DFT results

## Co2ClF3 (C2/m)
r2SCAN+U+rVV10 results
energy of formation: -1.99 eV per atom

## ScNiZn3Bi4 (P1)
r2SCAN+rVV10 results
energy of formation: -0.22 eV per atom

## BaSeO2(SO4) (P21)
DFT (r2SCAN) results
energy of formation: -1.79 eV per atom

## calcium iron scandium nitride CaFe2ScN3 (R3m)
DFT (r2SCAN) results
energy of formation: -0.89 eV per atom

## In2SiS5 (P21/c)
r2SCAN+rVV10 results
energy of formation: -0.69 eV per atom

## chromium rhodium arsenide CrRhAs (P-62m)
DFT (r2SCAN) results
energy of formation: -0.43 eV per atom

## gallium nitride GaN (Pbam)
DFT (r2SCAN) results
energy of formation: -0.62 eV per atom
experiment: GaN (P63mc): formation enthalpy -130 kJ/mol (a quantity whose measured values have been debated)

## SrLa3SbSe4 (Cmc21)
DFT (r2SCAN) results
energy of formation: -2.11 eV per atom